Simulation summary

HfSnO4 (P21/m) | DFT (PBE) | theoretical electronic band gap: 2.45 eV
LiBS2 (lithium metathioborate) (I-42d, no. 122) | HSE03 | theoretical electronic band gap: 3.22 eV
rhombohedral molybdenum disulphide | DFT (LDA) | theoretical electronic band gap: 0.72 eV
GeSiO4 (P2_1/c, no. 14), (010)-oriented surface, 8.7 Å film | HSE06@PBE | theoretical electronic band gap: 4.58 eV
BaSrHfZrO6 (P2/m, no. 10) | DFT (LDA) | theoretical electronic band gap: 3.21 eV
Sn3S2Se4 (Cm), sheet, 1 layer | DFT (LDA) | theoretical electronic band gap: 0.75 eV
Ga6Te3SeS2, 2D sheet | DFT (PBE) | theoretical electronic band gap: 1.03 eV
B20 cobalt monogermanide (P2_13, no. 198), (001)-oriented surface, 4.6 Å film | DFT (LDA) | theoretical electronic band gap: 0.00 eV [lab value: bulk CoGe (P213): band gap 0 eV (metallic, no gap)]